Computed values

formula, symmetry, system, theory, calculated direct band gap [eV], expt.
MgZnSi2Sb3P, P1, -1.6% uniaxial strain along [001], DFT (r2SCAN), 0.898, -
CdI2-type HfS2, -, -, MN12-SX, 2.897, -
K2Ti2O5, C2/m, -, DD-r2SCANH, 6.629, -
monoclinic AgAl2S3I, "Cm, no. 8", -, DFT (PBEsol), 1.832, -
monoclinic Cd2Zr3O8, "C2/m, no. 12", -0.8% uniaxial strain along [001], DFT (PBEsol), 3.393, -
KGaBr3, C2/m, -, DD-r2SCANH, 5.765, -
tetragonal LaCuOS, "P4/nmm, no. 129", at 5 GPa, DFT (r2SCAN), 1.886, LaCuOS (P4/nmm) at ambient pressure: band gap = 3.1 eV
orthorhombic Cs4AgI3, "Cmmm, no. 65", at 4 GPa, rSCAN, 1.762, -
TiZrSnS6, Cm, "+1.6% biaxial strain in the (001) plane, other dimensions held", TASK, 1.318, -
NaLi3B2F10, C2/m, -, GW (G0W0 from HSE06), 12.66, -
CdZnSe2, I-42d, -, hybrid DFT (HSE06), 1.829, "CdZnSe2 (alloy, F-43m): band gap = 2.1 eV (experimental value quoted from Adachi's 2009 compilation)"
C40 WSi2, -, -0.8% uniaxial strain along [11-20], SCAN, 0.922, -
monoclinic TlBr2I, "C2/m, no. 12", -, HISS, 3.143, -
monoclinic BaC2N2Se2, "C2/c, no. 15", -, DD-RSH-CAM, 6.020, -
hexagonal Cd2WMoN4, "P-6m2, no. 187", on the lattice of Zn2WMoN4, DFT (PBEsol), 1.399, -
B2 KH, -, "+2.4% biaxial strain in the (001) plane, other dimensions held", r2SCAN+D4, 4.122, -